## Mg3As2 (space group Pn-3m, #224)
MACE-MPA-0+D3(BJ) (machine-learned potential) results
atomic volume: 23.4 Å^3/atom
experiment: volume 22.70 Å³/atom (diffraction)

## Ni2SSe (space group P-6m2, #187)
GGA-PBEsol results
atomic volume: 13.8 Å^3/atom

## Sn2SeS3 (space group C2, #5)
r²SCAN results
atomic volume: 29.8 Å^3/atom

## Co4NiCu3 (space group P2, #3)
GGA-PBE results
atomic volume: 11.3 Å^3/atom

## InGa2P3 (space group P3m1)
PW91 results
atomic volume: 22.9 Å^3/atom

## TiPdPtNiSi4 (space group Pm, #6), 2 + 2 superlattice
GGA-PBE results
atomic volume: 14.6 Å^3/atom

## CdHgS2 (space group Pmc21), 1 + 1 superlattice
r²SCAN results
atomic volume: 25.8 Å^3/atom

## WSeS (space group P-6m2, #187), 2 + 2 superlattice
PET-OMat-S+D3(BJ) (machine-learned potential) results
atomic volume: 18.8 Å^3/atom

## SnGeC2 (space group P-4m2)
WC results
atomic volume: 13.9 Å^3/atom

## MgZnO2 (space group P-4m2, #115), 1 + 1 superlattice
PET-MAD-S 1.6 (machine-learned potential) results
atomic volume: 11.8 Å^3/atom

## W2S3Se (space group P3m1, #156)
LDA results
atomic volume: 17.7 Å^3/atom

## Hf2Zr2CN3 (space group C2/m), 2 + 2 superlattice
GGA-PBEsol results
atomic volume: 11.8 Å^3/atom

## HfZr (space group P-6m2), 1 + 1 superlattice
GGA-PBE results
atomic volume: 22.9 Å^3/atom

## AlGaN2 (space group P-4m2), 2 + 2 superlattice
GGA-PBEsol results
atomic volume: 10.9 Å^3/atom

## TaPbS2 (space group P63/mmc, #194)
GGA-PBEsol results
atomic volume: 21.2 Å^3/atom

## AgAuCuIn (space group Pmm2, #25), 2 + 2 superlattice
GGA-PBE results
atomic volume: 17.6 Å^3/atom

## ZrSSe (space group P3m1, #156)
PET-MAD-S 1.6+D3(BJ) (machine-learned potential) results
atomic volume: 24.1 Å^3/atom

## TaWMo4 (space group Cmme, #67), 2 + 2 superlattice
EAM (force field) results
atomic volume: 16.0 Å^3/atom

## WMoSe4 (space group P-6m2)
r²SCAN+rVV10 results
atomic volume: 20.7 Å^3/atom

## Zn4TeSeS2 (space group Cm), 1 + 1 superlattice
SevenNet-l3i5 (machine-learned potential) results
atomic volume: 23.4 Å^3/atom

## MoW3 (space group R-3m)
PET-OMAD-S (machine-learned potential) results
atomic volume: 15.6 Å^3/atom

## W3Re (space group P2/m, #10)
r²SCAN results
atomic volume: 15.6 Å^3/atom

## Au3CuSn2Sb2 (space group P2/m, #10), 1 + 1 superlattice
GGA-PBE results
atomic volume: 23.1 Å^3/atom

## CdHgZn2Te4 (space group P3m1, #156), 1 + 1 superlattice
LDA results
atomic volume: 30.4 Å^3/atom

## MgCdO2 (space group P-4m2, #115)
SevenNet-0 (machine-learned potential) results
atomic volume: 14.5 Å^3/atom

## CaAlIn (space group P-4m2, #115), 2 + 2 superlattice
r²SCAN results
atomic volume: 24.0 Å^3/atom

## ZrNbN2 (space group P4/mmm, #123)
LDA results
atomic volume: 10.8 Å^3/atom

## SrO2 (space group Cmcm, #63)
GGA-PBEsol results
atomic volume: 17.1 Å^3/atom
experiment: SrO2 (I4/mmm): volume 13.76 Å³/atom (diffraction)

## Cu3Te2 (space group P4mm, #99)
PET-OMat-S (machine-learned potential) results
atomic volume: 19.8 Å^3/atom

## Ba4BiSb (space group I4mm, #107), 1 + 1 superlattice
GGA-PBEsol results
atomic volume: 41.9 Å^3/atom

## Cd2TeSe (space group P4/mmm, #123), 1 + 1 superlattice
GGA-PBE results
atomic volume: 26.3 Å^3/atom

## EuCd2SbAs (space group P-3m1, #164), 2 + 2 superlattice
MACE-MPA-0 (machine-learned potential) results
atomic volume: 27.8 Å^3/atom